Calculated properties

| compound | symmetry | case | method | remark | result | experimental value |
|---|---|---|---|---|---|---|
| AlPd$_{2}$Ti | P6$_{3}$/mmc | - | MS-B86bl | - | density of states within about 0.2 eV of the Fermi level 0.674 states/eV per atom | - |
| CdGeO3 | R-3c | at 10 GPa | HSE06+D3(BJ) | - | calculated band gap 3.35 eV | - |
| ordered In$_{0.75}$Ga$_{0.25}$As$_{0.75}$P$_{0.25}$ | Cm | - | r2SCAN | - | onset of strong absorption (10 per μm) 1.933 eV; reflectance at 589 nm 38.18 %; refractive index at 589 nm 4.085; extinction coefficient at 589 nm 0.757; refractive index at 193 nm 1.255; extinction coefficient at 193 nm 2.539 | - |
| YVO$_{4}$ (yttrium orthovanadate) | I4$_{1}$/amd | +2% equibiaxial strain in (100) | LDA | - | calculated band gap 2.86 eV | unstrained YVO4 (zircon, I41/amd): band gap = 3.8 eV (single crystal, optical absorption and reflectance) |
| Al$_{4}$Co$_{3}$ | I4/mmm | - | PBEsol+DMFT | - | largest lasting moment of a d shell in the paramagnet 0.640 μB; largest instantaneous moment of a d shell 1.466 μB; mass enhancement of the quasiparticles 2.266 | - |
| AuNaTe$_{2}$ | C2/m | -1% equibiaxial strain in (001) | r2SCAN | - | lattice constant a 9.961 Å; lattice constant b 4.049 Å; density 6.306 g/cm³; mean distance to the nearest neighbour 2.812 Å; shortest distance from Au to its first shell of neighbours 2.679 Å; longest distance from Au to its first shell of neighbours 2.679 Å | - |
| PdCaP | P6$_{3}$/mmc | +2% (10$\bar{1}$0) biaxial strain, out-of-plane dimension fixed | vdW-DF-C09 | - | calculated band gap 0.00 eV | - |
| Ga$_{2}$Ag$_{2}$ScSr | P$\bar{3}$m1 | - | SevenNet-l3i5 (machine-learned potential) | - | elastic constant C44 16.57 GPa; Poisson's ratio (Hill average) 0.322; longitudinal speed of sound in a polycrystal 3.701 km/s; transverse speed of sound in a polycrystal 1.896 km/s; elastic Debye temperature 223.1 K | - |
| CuLa$_{3}$ | Imm2 | - | PET-OMat-S (machine-learned potential) | - | bulk modulus 29 GPa | - |
| ordered Sn$_{0.5}$Si$_{0.5}$O$_{2}$ | P312 | +3% (0001) biaxial strain, out-of-plane dimension fixed | r2SCAN | - | calculated band gap 2.64 eV | - |
| Pd$_{2}$Si (palladium silicide) | Fm$\bar{3}$m | - | r2SCAN | - | volume 15.4 Å³ per atom | Pd2Si (P-62m): volume = 13.94 Å³/atom (diffraction) |
| Hg2CuTi-type GaFeTi$_{2}$ | - | uniaxial strain ε = +1.2% along [111] | PET-OMat-S (machine-learned potential) | - | volume 14.3 Å³ per atom | - |
| Hg$_{2}$CdS$_{2}$Se | Cmc2$_{1}$ | - | B3LYP | - | calculated smallest direct gap 1.097 eV | - |
| Sc$_{4}$PSeS$_{2}$ | Cmmm | - | PET-OMat-S (machine-learned potential) | - | volume 18.8 Å³ per atom | - |
| Ni$_{3}$Pt$_{3}$Co$_{4}$ | P3m1 | - | r2SCAN+rVV10 | - | energy of formation 0.03 eV per atom | - |
| trigonal Ge$_{2}$Bi$_{2}$Te$_{5}$ | - | -2.4% (0001) biaxial strain, out-of-plane dimension fixed | rev-vdW-DF2 | - | energy relative to the unstrained cell 11.77 meV/atom; mean in-plane stress, positive in tension -2.589 GPa | - |
| Sn3GeC10 | R3m | - | r2SCAN | - | energy of formation 1.28 eV per atom | - |
| Co3Ni2 | P4/mmm | - | vdW-DF-cx | - | density of states within about 0.2 eV of the Fermi level 1.135 states/eV per atom; spin polarisation near the Fermi level -73.29 %; largest spin moment on one atom 1.662 μB | - |
| RhCo$_{3}$Y$_{2}$B$_{4}$C$_{2}$ | C222 | - | r2SCAN | doubtful: the average over energy may be far from the value at the Fermi level itself, and can even change the other way | density of states within about 0.4 eV of the Fermi level 0.686 states/eV per atom | - |
| PtCaBa | P4/nmm | - | SOGGA | - | elastic constant C44 12.16 GPa; Poisson's ratio (Hill average) 0.334; longitudinal speed of sound in a polycrystal 2.860 km/s; transverse speed of sound in a polycrystal 1.429 km/s; elastic Debye temperature 154.2 K | - |
| V$_{2}$CSb | P6$_{3}$/mmc | with the lattice vectors of Ti$_{2}$CSb | PET-OMat-S (machine-learned potential) | - | shear modulus (Hill average) 19.90 GPa; Young's modulus (Hill average) 54.34 GPa; elastic constant C11 141.7 GPa; elastic constant C12 67.69 GPa; elastic constant C13 28.60 GPa; elastic constant C33 97.20 GPa | - |
| SiSb | R3m | - | rVV10 | - | calculated band gap 0.00 eV | - |
| laitakarite (Bi$_{4}$Se$_{3}$) | - | uniaxial ε_[0001] = +2.4%, ε$_{⊥}$ = 0 | HSE06+D3(BJ) | - | energy relative to the unstrained cell 2.786 meV/atom; uniaxial stress, positive in tension 1.216 GPa | - |
| Ca$_{5}$B$_{3}$O$_{9}$F | Cm | under +6.75% shear between [100] and [010] | vdW-DF | - | mean electron mass 0.60 electron masses | - |
| C15 LaFe2 | Fd-3m | - | r2SCAN | - | elastic constant C44 37.26 GPa; largest spin moment on one atom 2.643 μB; Poisson's ratio (Hill average) 0.361; longitudinal speed of sound in a polycrystal 3.800 km/s; transverse speed of sound in a polycrystal 1.772 km/s; elastic Debye temperature 226.9 K | - |
| Ga$_{2}$SSe$_{2}$ | C2/m | - | PET-MAD-S 1.6 (machine-learned potential) | - | energy of formation -0.58 eV per atom | - |
| tetragonal AuCsBr2I | #139 | - | PET-OMAD-S (machine-learned potential) | - | volume 35.0 Å³ per atom | - |
| Zr5Al2B3 | R-3m | - | r2SCAN+D3(BJ)-ATM | - | volume 17.8 Å³ per atom | - |
| C$_{10}$H$_{24}$Cu$_{2}$N$_{4}$O$_{8}$ | P$\bar{1}$ | - | HISS | not the ground state; doubtful | hole mass (harmonic mean over directions) 2.724 m_e | - |
| NiGaF5 | Immm | - | MACE-MPA-0 (machine-learned potential) | without LO-TO splitting | top optical phonon 681 cm⁻¹ | - |
| ordered KLi$_{2}$Sb$_{0.5}$As$_{0.5}$ | Pmm2 | - | r2SCAN | - | volume 25.4 Å³ per atom | - |
| MgBa$_{2}$SO$_{6}$ | Fm$\bar{3}$m | - | PBEsol | - | static permittivity 20.8 | - |